Calculated properties

Task: estimate the LDA result for calomel (HgCl).
Answer: volume 25.1 Å³/atom
Experiment gives it a volume of 27.35 Å³/atom (diffraction).

Task: estimate the revPBE result for gallium aluminum phosphide (GaAlP2) (space group No. 156).
Answer: volume 21.5 Å³/atom

Task: estimate the GGA-PBE result for CuAu-I ordered InGaAs2 (space group P-4m2).
Answer: volume 26.8 Å³/atom

Q: What does GGA-PBEsol give for Y4AgHg2Cd intermetallic (space group No. 166)?
A: The volume is 24.3 Å³/atom.